Simulation summary

crystal & symmetry & system & measured & functional & remark & result \\
\hline
CoPdNi2Si8 & Cm & +1.6% biaxial strain in the (010) plane & - & MACE-MPA-0 (machine-learned potential) & - & strain energy Es 4.358 meV per atom; mean in-plane stress (negative in compression) 3.076 GPa \\
lanthanum lutetium oxide (LaLuO3) & R-3c & - & - & MACE-MPA-0 (machine-learned potential) & - & cell volume per atom 14.8 Å³ per atom \\
TiMoS3Se & P3m1 & - & - & PBE+D3(BJ) & - & lattice parameter a 3.255 Å; c 11.95 Å; density ρ 4.830 g/cc; mean nearest-neighbor separation 2.431 Å \\
Na2PtI6 & Fm-3m & - & - & r2SCAN & - & density ρ 4.823 g/cc; mean nearest-neighbor separation 2.959 Å; lattice parameter a 11.13 Å; average Na-site bond length (12 nearest neighbors) 3.938 Å \\
CsLiCrO4 & F-43m & +3% biaxial strain in the (111) plane & - & AM05 & doubtful & harmonic average of the effective mass of holes over crystal directions 2.756 m0 \\
Ga4AsSb3 & Amm2 & - & GaAs0.25Sb0.75 (alloy, F-43m): band gap 0.68 eV (polycrystal, 300 K, optical) & HSEsol & doubtful: the step to a band edge, which was taken from another method's bands, may not hold here & calculated band gap 0.00 eV \\
TaVN2 (tantalum vanadium nitride) & P-6m2 & - & - & MS2 & doubtful & density of electronic states g(E) within roughly 0.2 eV on either side of the Fermi level 0.063 states/eV per atom \\
ZrNbMn & Imma & - & - & SCAN & - & density of electronic states g(E) within roughly 0.2 eV on either side of the Fermi level 0.810 states/eV per atom; spin polarization around the Fermi energy -9.04 %; maximum atom-resolved spin moment 2.267 μ_B \\
AsSbSeTe2 & - & sheet & - & HSEsol & - & calculated band gap 1.01 eV \\
CrNbN2 (chromium niobium nitride) & Imma & - & - & HSE06 & - & magnetic moment per atom 0.59 μB/atom \\
AuAg9In2 & Cmmm & at 12 GPa & - & PBEsol & - & density of electronic states g(E) within roughly 0.4 eV on either side of the Fermi level 0.284 states/eV per atom \\
zinc-blende ZnS & - & (001) in-plane biaxial strain of +2%, no out-of-plane cell relaxation & unstrained ZnS (sphalerite, F-43m): band gap 3.6 eV (at Γ) & PBEsol & - & calculated band gap 1.87 eV \\
PbSnO2 (lead tin oxide) & - & sheet & - & LDA & - & effective mass of electrons 1.08 m0 \\
Zn2SeTe & R-3m & - & - & PBEsol & - & density of electronic states g(E) within roughly 0.2 eV on either side of the Fermi level 0.314 states/eV per atom; average Fermi velocity 6.305 10⁵ m/s \\
Ca2SnSb (calcium tin antimonide) & Amm2 & - & - & LDA & - & density of electronic states g(E) within roughly 0.2 eV on either side of the Fermi level 0.551 states/eV per atom; average Fermi velocity 4.859 10⁵ m/s \\
Pt2Si & I4/mmm & - & - & r2SCAN & - & density of electronic states g(E) within roughly 0.2 eV on either side of the Fermi level 0.238 states/eV per atom; average Fermi velocity 11.09 10⁵ m/s \\
HfTi3Si3Ge & Pm & - & - & PBEsol & - & density ρ 6.476 g/cc; mean nearest-neighbor separation 2.501 Å; lattice parameter a 5.073 Å; b lattice parameter 3.631 Å; c 7.119 Å; conventional unit-cell parameter β 110.5 deg \\
BAlAsBi & R3m & - & - & HSE06@PBE & - & calculated band gap 0.89 eV \\
Pt5Rh3 intermetallic & I4/mmm & (001) in-plane biaxial strain of +1%, no out-of-plane cell relaxation & - & r2SCAN & - & density of electronic states g(E) within roughly 0.2 eV on either side of the Fermi level 1.763 states/eV per atom; strain energy Es 5.321 meV per atom; mean in-plane stress (negative in compression) 5.640 GPa \\
Sn2GeSeTe2 & P-3m1 & under biaxial strain of -1.6% in the (0001) plane & - & r2SCAN & - & calculated band gap 0.00 eV \\
wurtzite lithium fluoride & P63mc & external pressure of 6 GPa & LiF (rock salt, Fm-3m) at ambient pressure: band gap 13.7 eV (mostly low-temperature values) & HSE06@PBE & - & calculated direct gap Eg,dir 10.32 eV \\
RhCoCu4Al6 intermetallic & P2/m & - & - & SevenNet-l3i5 (machine-learned potential) & without LO-TO splitting & top zone-centre optical mode 455 cm-1 \\
ferroelectric sodium nitrite & - & - & formation enthalpy -358.7 kJ/mol (298 K) & PBE & - & ΔEf -0.90 eV atom⁻¹ \\
InSbTe3 & C2/m & - & - & PBE+D3(BJ) & - & cell volume per atom 30.7 Å³ per atom \\
Co2Pd intermetallic & P-3m1 & under uniaxial strain of +1.5% in the [0001] direction & - & PET-OMat-S (machine-learned potential) & - & strain energy Es 2.532 meV per atom; uniaxial tensile stress (negative in compression) 4.235 GPa \\
Fe3Co2Ni7 intermetallic & Pmmm & under biaxial strain of -1% in the (001) plane & - & MACE-MPA-0 (machine-learned potential) & - & cell volume per atom 11.1 Å³ per atom \\
HfNb3O8 (hafnium niobium oxide) & Immm & (001) in-plane biaxial strain of -3%, no out-of-plane cell relaxation & - & PBE & - & mean nearest-neighbor separation 1.994 Å; minimum first-shell distance around O 1.963 Å; largest O–ligand distance in the first coordination shell 2.106 Å \\
TiSiC2 & P63mc & - & - & PBE & - & ΔEf -0.10 eV atom⁻¹ \\
TiNbO4 & I-4m2 & +1.6% uniaxial strain along [110], other dimensions held & - & WC & - & calculated band gap 0.00 eV \\
GeSi5C5Sn & R3 & under biaxial strain of +1% in the (0001) plane & - & PBE & - & frequency of the lowest Γ-point optical mode (negative values denote imaginary frequencies) 138.2 cm-1; mean clamped-ion dielectric constant 9.489; mean long-wavelength refractive index 3.080; birefringence (ne − no) 0.019 \\
ZrTaC2 & P4/mmm & +1.6% biaxial strain in the (001) plane, other dimensions held & - & PBE & - & density of electronic states g(E) within roughly 0.2 eV on either side of the Fermi level 0.294 states/eV per atom; average Fermi velocity 7.404 10⁵ m/s; strain energy Es 12.17 meV per atom; mean in-plane stress (negative in compression) 10.03 GPa \\
3R-MoSSe & R3m & - & MoSSe (P3m1): band gap 1.96 eV (film, 1 layer, 13 K, scanning tunnelling spectroscopy) & GLLB-SC & - & calculated band gap 1.09 eV \\